RhSi4O10 [P4/ncc] was studied in r2SCAN+rVV10, where its net magnetic moment equals 0.20 μB/atom.
Within HSE06, Au2MnF6 [C2/m] is found to have a largest spin moment on one atom of 3.252 μB.
TaZrSe2 [P63/mmc] was studied in HSE06, where its lowest optical phonon at the zone centre (negative if imaginary) equals 11.53 cm⁻¹.
Within r2SCAN, PtPdIn4 [P4/mmm] is found to have a density of 9.596 g/cm³, a mean distance to the nearest neighbour of 2.774 Å, a lattice constant a of 4.525 Å, a lattice constant c of 6.430 Å and a mean distance from the In site to its 4 nearest neighbours of 2.775 Å.
Ru2Ni6Si3Ge [Pm] ((100) biaxial strain, ε = -0.5%) was studied in PBEsol, where its volume equals 11.5 Å³/atom.
CsScH2P2O8 [P21/c] (+3% axial strain in the [100] direction) was studied in HSE06, where its theoretical band gap equals 7.00 eV.
Ta2Al3Ti2 [R-3m] was studied in EAM (force field), where its bulk modulus equals 109 GPa.
Within HSE06, CsCl3 [R-3m] (remark: doubtful) is found to have a hole mass (harmonic mean over directions) of 2.361 m_e.
Within PBEsol, CuCoRhF6 [P312] (parallel spin alignment) is found to have a largest spin moment on one atom of 2.621 μB.
N [C2221] (at 0.5 GPa) was studied in M06-SX, where its theoretical smallest direct gap equals 10.37 eV and its median energy of the optical transitions equals 14.78 eV. Experiment gives N2 (Pa-3) an optical gap of 8.5 eV (film, 6 K, VUV absorption).
Within MACE-MPA-0 (machine-learned potential), W2CrMn [Fm-3m] is found to have a volume of 13.8 Å³/atom.
WIr2Co [Amm2] was studied in MACE-MPA-0 (machine-learned potential), where its bulk modulus equals 360 GPa.
Within BEEF-vdW, Nb5W4Co [P4/mmm] is found to have a reflectance at 589 nm of 60.76 %, a refractive index at 589 nm of 3.070, an extinction coefficient at 589 nm of 3.838, a refractive index at 193 nm of 0.965 and an extinction coefficient at 193 nm of 3.006.
Ga2Al2Se3S [P3m1] was studied in LDA, where its volume equals 22.9 Å³/atom.
Within HSE06, In3Na2TiO6 [C2/m] is found to have a theoretical band gap of 0.33 eV.
Within GFN1-xTB (tight binding), Ga4As3N [Pm-3m] is found to have a bulk modulus of 75 GPa.
Zr2TiS2Se4 [P3m1] was studied in vdW-DF2 (remark: doubtful: it includes the strain energy of another functional's geometry), where its formation energy equals -1.43 eV/atom.
Within r2SCAN+rVV10, Cr5B3 [I4/mcm] (applied [001]–[100] shear of +3.38%) is found to have a density of states within about 0.4 eV of the Fermi level of 0.747 states/eV per atom.
rhombohedral DyOF was studied in PBEsol, where its net magnetic moment equals 1.67 μB/atom.
Pb3Cd2Te5 [R-3m] was studied in PET-OMat-S (machine-learned potential), where its lowest optical phonon at the zone centre (negative if imaginary) equals -35.15 cm⁻¹.
Within r2SCAN, Ag3TaS3Te [R3m] is found to have a hole mass (harmonic mean over directions) of 0.689 m_e, a shear modulus (Hill average) of 11.34 GPa, a Young's modulus (Hill average) of 29.26 GPa, an elastic constant C11 of 41.46 GPa and an elastic constant C12 of 15.76 GPa.
CaGeF6 [P-31c] was studied in r2SCAN, where its onset of strong absorption (10 per μm) equals 8.109 eV, its reflectance at 589 nm equals 2.983 %, its refractive index at 589 nm equals 1.417, its extinction coefficient at 589 nm equals 0.000, its refractive index at 193 nm equals 1.522 and its extinction coefficient at 193 nm equals 0.000.
Within GAM, NiSiP2 [P-4m2] ((001) biaxial strain, ε = +0.5%) is found to have a theoretical band gap of 0.00 eV.
Co7Ni [Fm-3m] was studied in r2SCAN, where its bulk modulus equals 214 GPa.
Within PBEsol+DMFT, V4SSe6Te [Cm] (lattice parameters set to Mo4SSe6Te values) is found to have a largest lasting moment of a d shell in the paramagnet of 0.652 μB, a largest instantaneous moment of a d shell of 1.912 μB and a mass enhancement of the quasiparticles of 1.602.
Mg2In3MnS8 [R-3m] was studied in MS2, where its volume equals 21.6 Å³/atom.
Within PBEsol, Na2BrI [P4/mmm] is found to have a lattice constant a of 4.383 Å, a lattice constant c of 6.182 Å, a density of 3.535 g/cm³ and a mean distance to the nearest neighbour of 3.091 Å.
Within LDA, C14H10 [P21] is found to have a theoretical smallest direct gap of 2.834 eV.
MnIr2Al3 [P4/mmm] was studied in WC, where its net magnetic moment equals 0.26 μB/atom.
Si2C3 [Imma] ((010) biaxial strain, ε = +1.6%) was studied in r2SCAN+D3(BJ), where its volume equals 11.2 Å³/atom.
Within SOGGA, LaIn2BiSe4 [P2/m] is found to have a volume of 28.5 Å³/atom.
Within PET-OMat-S (machine-learned potential), MoPt2S6 [C2/m] (remark: doubtful: it includes the strain energy of another functional's geometry) is found to have a formation energy of -0.33 eV/atom.